[N12] LaPt2Zn2 (I4/mmm) (remark: without LO-TO splitting): highest optical phonon frequency at Γ = 182 1/cm
[MACE-MPA-0 (machine-learned potential)] orthorhombic ferrous disulfide (remark: without LO-TO splitting): highest optical phonon frequency at Γ = 396 1/cm; vs observed: highest zone-centre phonon 455 cm⁻¹ (Raman scattering)
[PET-OMat-S (machine-learned potential)] Ir7Pd2 (#162) (remark: without LO-TO splitting): highest optical phonon frequency at Γ = 197 1/cm
[r2SCAN] Pb3Sn2HgTe6 (#12) (remark: without LO-TO splitting): highest optical phonon frequency at Γ = 111 1/cm
[PBEsol] Ta5Au3 (P4/mmm) (remark: without LO-TO splitting): highest optical phonon frequency at Γ = 186 1/cm
[HSE06] La3Sn4Ge2 (#12) (remark: without LO-TO splitting): highest optical phonon frequency at Γ = 180 1/cm
[r2SCAN] AgNi4Sn (F-43m) (remark: without LO-TO splitting): highest optical phonon frequency at Γ = 350 1/cm
[PET-OMat-S (machine-learned potential)] Pt4GeS5 (#166) (remark: without LO-TO splitting): highest optical phonon frequency at Γ = 254 1/cm
[PBEsol] AgCd5 (#123) (remark: without LO-TO splitting): highest optical phonon frequency at Γ = 137 1/cm
[PET-OMAD-S (machine-learned potential)] Al4B3As7 (#160) (remark: without LO-TO splitting): highest optical phonon frequency at Γ = 625 1/cm
[PET-OMat-S (machine-learned potential)] Pd2AuCuSn4 (#164) (remark: without LO-TO splitting): highest optical phonon frequency at Γ = 209 1/cm
[PBEsol] Pt16BiAs (C2/m) (remark: without LO-TO splitting): highest optical phonon frequency at Γ = 183 1/cm
[PBEsol] InGaS2Se (#8) (remark: without LO-TO splitting): highest optical phonon frequency at Γ = 328 1/cm
[PET-OMat-S (machine-learned potential)] Mg4CrSTe4 (#82) (remark: doubtful: it relaxed to a cell whose proportions differ from the given one's by over 8%; without LO-TO splitting): highest optical phonon frequency at Γ = 299 1/cm
[PBEsol] Ag2UF6 (#189) (remark: without LO-TO splitting): highest optical phonon frequency at Γ = 451 1/cm
[PBEsol] Ru7Co (R-3m) (remark: without LO-TO splitting): highest optical phonon frequency at Γ = 299 1/cm